Calculated properties

CsCdBiCl6 [P312] (on the lattice of TlCdBiCl6) was studied in EV93, where its calculated lowest direct bandgap equals 4.333 eV.

Within GGA-PBEsol, As2InNaO7 [C2] (remark: without LO-TO splitting) is found to have a highest phonon wavenumber at q = 0 (without LO–TO splitting) of 872 cm^-1.

Within MS2, NbO [Pm-3m] (+1% uniaxial strain along [111]) is found to have a mean atomic volume of 12 Å^3/atom. Experimentally, unstrained NbO (Pm-3m) has a volume of 12.44 Å³/atom (diffraction).

Ba4LaN4Nd3 [I4mm] was studied in HSE12, where its magnetization M equals 0.8 μB per atom.

zinc-blende BP [F-43m] (-1% uniaxial strain along [110]) was studied in r²SCAN, where its mean atomic volume equals 12 Å^3/atom. Experiment gives unstrained BP (F-43m) a volume of 11.77 Å³/atom (diffraction).

Within HSE, BGaLi2S4 [I-4] is found to have a calculated lowest direct bandgap of 4.036 eV.

ordered Sc0.75Al0.25N [Cmmm] (biaxially strained by -1.5% in the (001) plane) was studied in GGA-PBEsol (remark: doubtful: the gap is so narrow that the bands may be crossed or inverted), where its calculated lowest direct bandgap equals 0.053 eV.

Within LDA+SOC, c-hafnium(IV) nitride (ε_[110] = +3%, uniaxial) is found to have a calculated energy band gap of 0.8 eV. In experiments on unstrained Hf3N4 (cubic (c-Hf3N4), I-43d), the band gap is 1.8 eV.

C2N2TaZr3 [R-3m] (biaxially strained by +1.5% in the (0001) plane) was studied in r²SCAN, where its calculated energy band gap equals 0.0 eV.

ordered In0.5Ga0.5N [R3m] was studied in GGA-PBEsol, where its a equals 3.349 angstrom, its cell length c equals 33.12 angstrom, its calculated density equals 6.585 g/cm3 and its ⟨d_NN⟩ equals 2.010 angstrom.

AsBiCa2Mg [Cmc21] was studied in PET-OMAD-S (machine-learned potential) (remark: without LO-TO splitting), where its highest phonon wavenumber at q = 0 (without LO–TO splitting) equals 277 cm^-1.

Within HSE, CaZrHf2O7 [C2] (+1% biaxial strain in the (001) plane) is found to have a mean atomic volume of 16 Å^3/atom.